TmCu2Ge2 (I4/mmm): theory against experiment

Volume
- lab: 16.46 Å³/atom (diffraction)
- calculated, DFT (r2SCAN): 16.29 Å³/atom
- calculated, r2SCAN+rVV10: 16.09 Å³/atom